Simulation summary

When AgTaO3 (R3c) is measured, the volume is 12.10 Å³/atom (diffraction). PET-MAD-S 1.6 (machine-learned potential) predicts that cubic AgTaO₃ has a volume of 12.4 Å3/atom.

PET-MAD-S 1.6 (machine-learned potential) predicts that ZrNbC₂ in #123 has a volume of 12.1 Å3/atom.